DFT results

Compound, Symmetry, Case, Theory, Result, experiment
Ga2 N5 Y3, C2/m, -, PET-MAD-S 1.6 (machine-learned potential), formation energy -1.17 eV/atom, -
C1 Si1, I-4m2, -2% biaxial strain parallel to (001), PBEsol, volume 10.3 Å³/atom, unstrained C1 Si1 (R3m): volume 10.33 Å³/atom (diffraction)
Be2C, Fm-3m, -, PET-MAD-S 1.6 (machine-learned potential), bulk modulus 177 GPa, -
B2 Co1 Fe1, Pmc2₁, -1.2% biaxial strain parallel to (001), SCAN, density of states within about 0.2 eV of the Fermi level 0.321 states/eV per atom; spin polarisation near the Fermi level -45.60 %; largest spin moment on one atom 1.514 μB, -